DFT results

With r2SCAN, we obtain for Ba2ClF3 [P4/nmm] a volume of 21.6 Å³ per atom.

Experiment gives SeZr2 (Pnnm) a volume of 19.98 Å³/atom (diffraction). With PBE, we obtain for SeZr2 [P63/mmc] (non-spin-polarized) a volume of 21.6 Å³ per atom.

With PBE, we obtain for rocksalt zirconium monoboride [Fm-3m] a volume of 14.7 Å³ per atom.

With r2SCAN, we obtain for TlCrI3 [C2/c] a volume of 39.0 Å³ per atom.

With r2SCAN, we obtain for F2HgRb [I4/mmm] a volume of 19.8 Å³ per atom.

Calculations on BaTlZn [P63/mmc] with r2SCAN yield a volume of 32.2 Å³ per atom.

With PBE, we obtain for La2NiO6Ti [P21/c] a volume of 12.4 Å³ per atom.

Experiment gives LiLa2SbO6 (P21/c) a volume of 12.81 Å³/atom (diffraction). Calculations on LiLa2SbO6 [P21/c] with r2SCAN yield a volume of 12.9 Å³ per atom.